First-principles data

compound	space group	system	method	remark	volume per atom [Å^3/atom]	experiment
MoN2	P-6m2, hexagonal	-	GGA-PBEsol	-	9.3	-
Ga4P2AsSb	P3m1, trigonal	-	GFN1-xTB (tight binding)	-	24.3	-
Ga7Sb5As2	R3m, rhombohedral	-	DFT-LDA	-	26.2	-
CdPbP2	I-42d, tetragonal	-	DFT-LDA	-	25.5	-
YTlSe2	R-3m, rhombohedral	-	r²SCAN	-	29.2	-
CdSnSe2	C2/m, monoclinic	-	rev-vdW-DF2	-	25.9	-
V4GeSn3	Amm2, orthorhombic	-	r²SCAN	-	19.4	-
Hg3BeSe2Te2	R3m, rhombohedral	-	HSE	-	29.2	-
TiGeSi2O8	Immm	-0.8% biaxial strain in the (001) plane	MACE-MPA-0 (machine-learned potential)	-	8.9	-
LaRhGa5	P4/mmm, tetragonal	-	r²SCAN	-	19.4	-
Ga3As2Sb	P3m1, trigonal	-	r²SCAN	doubtful: two programs disagree under PBEsol	24.8	-
L12 TiPt3	Pm-3m	-1% uniaxial strain along [111]	HSE	-	14.9	unstrained TiPt3 (Pm-3m): volume = 14.80 Å³/atom (diffraction)
LiYOS	P4/nmm	-	PET-MAD-S 1.6+D3(BJ) (machine-learned potential)	-	15.4	-
ilmenite-type CaSnO3	-	-1% uniaxial strain parallel to [11-20]	GGA-PBEsol	-	13.3	unstrained CaSnO3 (R-3): volume = 13.29 Å³/atom (diffraction)
TiGeO4	P-421m, tetragonal	-	rigid-ion Morse (force field)	-	9.9	-
ZnSe	-	pressure: 0.5 GPa	DFT-LDA	-	21.4	ZnSe (F-43m) at ambient pressure: volume = 22.76 Å³/atom (diffraction)
HfCo2Ga	Fm-3m, cubic	-	HSE	doubtful	14.7	-
La3P2Se	C2/m, monoclinic	-	r2SCAN+SOC	-	28.0	-
HgCd3S3Se	R3m, rhombohedral	-	Stillinger-Weber (force field)	-	25.6	-
Cs2SnGeF2Br4	Pm	-	r2SCANh+SOC	-	31.0	-
Y2CuNi	P4/mmm, tetragonal	-	rev-vdW-DF2	-	19.7	-
Cu3Zn	P4/mmm	-	SOGGA11	-	13.3	-
MnCo2Ga3	P4/mmm, tetragonal	-1.2% isotropic strain within the (110) plane	r2SCAN+rVV10	-	12.0	-
VGaF6	R-3	-	CHGNet 0.3.0 (machine-learned potential)	-	12.9	-